First-principles data

tetragonal ZrIr2SiGe (space group I4mm, #107) | PET-OMat-S (machine-learned potential) | bulk modulus B 185 GPa
trigonal ordered Sc0.5In0.5N (space group P3m1, #156) | r2SCAN+rVV10 (remark: doubtful: it includes the strain energy of another functional's geometry) | formation energy -1.1 eV atom⁻¹
Sr2RuFeO6 (space group C2/m), -1% uniaxial strain along [100] | DFT-PBEsol | calculated energy gap 0.0 eV
tetragonal B2AsN (space group P-4m2, #115) | GFN1-xTB (tight binding) | bulk modulus B 236 GPa
AgAu2InSb2 (space group P-4m2) | DFT-HSE06 | mean density of states in a window of roughly ±0.2 eV centred on EF 0.248 states/eV per atom
FeAg3 (space group Pm-3m) | DFT-PBEsol (remark: not the ground state) | net magnetization 0.7 μB per atom
orthorhombic Ca3TiN3 (space group Cmcm, #63) | DFT-PBEsol | mean atomic volume 16 Å³/atom
monoclinic Rb2N2F (space group C2/m, #12) | DFT-r2SCAN | mean bond length between the Rb site and its 8 nearest neighbours 2.975 Å
tetragonal NbCrPt6 (space group P4/mmm, #123) | DFT-PBEsol | mean atomic volume 15 Å³/atom
monoclinic TiSnS2Se2 (space group C2/m, #12), +1.6% biaxial strain in the (100) plane | DFT-HSE06 | calculated energy gap 0.0 eV
trigonal Hf2Mn4Al3 (space group P-3m1, #164), no spin | DFT (LDA) (remark: doubtful: it includes the strain energy of another functional's geometry) | energy relative to the FM-initialized state 52.36 meV per Mn atom
wurtzite MgTe, +5.4% shear strain between [1-100] and [11-20] | TASK | calculated energy gap 4.6 eV; vs observed: unstrained MgTe (β, wurtzite, P63mc): band gap 3.49 eV (direct)
orthorhombic Nb11W (space group Immm, #71), +1.5% uniaxial strain along [010], other dimensions held | DFT-r2SCAN | calculated energy gap 0.0 eV
rhombohedral Ni4B (space group R-3m, #166) | DFT-r2SCAN | net magnetization 0.2 μB per atom
cubic Rb2CaHgF6 (space group Fm-3m, #225) | DFT-PBEsol | lowest zone-centre optic mode frequency (negative when imaginary) -74.42 1/cm | relative permittivity εr (electronic contribution, averaged over directions) 2.421 | long-wavelength index of refraction (isotropic average) 1.556 | refractive index difference ne − no 0.000
rhombohedral Zr12AlGaO2 (space group R-3, #148), +1% biaxial strain in the (0001) plane | DFT-r2SCAN | mean density of states in a window of roughly ±0.4 eV centred on EF 0.806 states/eV per atom | elastic strain energy 2.356 meV/atom | average in-plane stress (tensile positive) 2.018 GPa
hexagonal CsNiF3, spins alternating (0001) planes | SCAN0 | calculated Eg^dir 8.339 eV | maximum local spin moment 1.809 Bohr magnetons; vs observed: CsNiF3 (P63/mmc): ordered moment 2.26 μB (for Ni, neutron diffraction)
tetragonal SrLi2Se2 (space group I4_1/amd, #141) | SevenNet-0+D3(BJ) (machine-learned potential) | G_Hill 15.39 GPa | Young's modulus (Voigt–Reuss–Hill average) 40.53 GPa | C11 69.78 GPa | C12 11.83 GPa | C13 19.45 GPa | C33 96.02 GPa
cubic ordered Si0.5Sn0.5 (space group F-43m, #216) | GFN1-xTB (tight binding) | total energy with respect to the P3m1 structure 50.17 meV/atom
orthorhombic ordered Si0.5Ge0.25Sn0.25 (space group Pmm2, #25), +1.5% biaxial strain in the (001) plane | PET-OMAD-S (machine-learned potential) | mean atomic volume 24 Å³/atom
monoclinic Al2SnGeO7 (space group Cm, #8) | mBJ | electron band mass 0.46 m_e
Rb2LaInO4 (space group P2/m) | SevenNet-l3i5+D3(BJ) (machine-learned potential) | mean atomic volume 18 Å³/atom
orthorhombic Pb3SiSe (space group Imma, #74) | DFT-PBEsol | mean atomic volume 30 Å³/atom
hexagonal ordered Ta0.5Nb0.5Co2 (space group P6_3mc, #186), spins ferromagnetic | BEEF-vdW (remark: doubtful) | mean atomic volume 13 Å³/atom